Benchmark for C10H10N2O2 (P21/c)

Volume
- calculated, r2SCAN+rVV10: 9.4 Å³/atom
- lab: 9.93 Å³/atom (150 K, diffraction)
- lab: 9.60 Å³/atom (98 K, diffraction)